Experimentally, KCuCl3 (P21/c) has a formation enthalpy of -667 kJ/mol (single crystal, 298.15 K).
Task: estimate the PBE result for potassium trichlorocuprate(II) (space group #14).
Answer: ΔHf -1.1 eV per atom

When K2PtF6 (P-3m1) is measured, the formation enthalpy is -2055 kJ/mol (at 298 K, by solution calorimetry).
Q: What does r2SCAN+rVV10 give for potassium hexafluoroplatinate(IV) (space group #164)?
A: The ΔHf is -2.4 eV per atom.

Task: estimate the r2SCAN+U result for Sr₂CoGaO₅ (space group #1).
Answer: ΔHf -2.4 eV per atom

Q: What does r2SCAN give for LiNdPb₆ (space group #225)?
A: The ΔHf is -0.3 eV per atom.

Q: What does r2SCAN give for ErCuS₂ (space group #62)?
A: The ΔHf is -1.6 eV per atom.

Q: What does r2SCAN give for Na2Ni12As7 (space group P-6)?
A: The ΔHf is -0.3 eV per atom.

Task: estimate the r2SCAN result for RuOF (space group #31).
Answer: ΔHf -1.4 eV per atom

When LiPF6 (R-3) is measured, the formation enthalpy is -2296 kJ/mol (298.15 K).
Q: What does r2SCAN0 give for lithium hexafluorophosphate (space group #149)?
A: The ΔHf is -3.1 eV per atom.